Simulation summary

compound; space group; theory; E_f [eV/atom]; measured
Pd₃Sb; No. 176; DFT (r2SCAN); -0.36; -
Hg₂AuGaO₄; No. 10; DFT (r2SCAN); -0.73; -
ZrSb; No. 63; DFT (r2SCAN); -0.81; -
EuMgF₄; No. 63; DFT (r2SCAN); -3.90; -
Co₂PdPt₂; No. 107; DFT (r2SCAN); -0.11; -
HoMo2Ru4Ge2; P4/mmm; DFT-PBE; -0.31; -
TlCo₂PtO₆; No. 149; DFT (r2SCAN); -0.99; -
NaVTeO6; P21; DFT (r2SCAN); -1.73; -
Lu4O4TeSe; P-3m1; rev-vdW-DF2; -3.04; -
KSn₂IrS₆; No. 193; DFT (r2SCAN); -0.80; -
PbTa₂O₆; No. 15; DFT-PBE; -2.51; -
Tl₂SrO₄; No. 227; DFT (r2SCAN); -1.43; -
LiCrCl₃; No. 9; r2SCAN+U; -1.60; -
LuCu₄In; No. 216; DFT (r2SCAN); -0.31; -
NaMgF₃; No. 62; r2SCAN0; -3.59; formation enthalpy = -1716 kJ/mol (298 K)
Cs7Th6Cl31; R-3; DFT (r2SCAN); -2.47; -
SrReOF₄; No. 15; DFT (r2SCAN); -2.91; -
Mg(BrO₃)₂; No. 43; DFT (r2SCAN); -0.45; -
Li₃PO₂F₄; No. 38; hybrid DFT (HSE06); -2.74; -
Li₃CuMn₂Te₄; No. 111; DFT (r2SCAN); -0.69; -
Tl₂CoPdCl₆; No. 225; r2SCAN+U; -0.96; -
cinnabar-type HgSe; P3221; r2SCAN+D4; -0.26; HgSe (F-43m): formation enthalpy = -10.35 kcal/mol, or -0.2244 eV/atom (298 K)
Cu₂CdSiSe₄; No. 31; r2SCAN+rVV10; -0.46; -
KFePdF₆; No. 51; hybrid DFT (HSE06); -2.31; -
Ca₃La₃Sb₄; No. 65; DFT (r2SCAN); -1.23; -
RbPaSe₃; No. 166; r2SCAN+rVV10; -1.56; -
tetragonal CuFe₂O₄; -; DFT (r2SCAN); -1.31; CuFe2O4 (tetragonal, I41/amd): formation enthalpy = -969 kJ/mol (298 K)
MnCoP; No. 189; DFT-PBE; -0.60; -
LiTl2LuF6; R-3m; hybrid DFT (HSE06); -3.00; -
GeSiO₄; No. 152; DFT-PBE; -2.17; -
CaYAu₂; No. 225; DFT-PBE; -0.83; -
LaRe₄Al₈; No. 139; DFT (r2SCAN); -0.38; -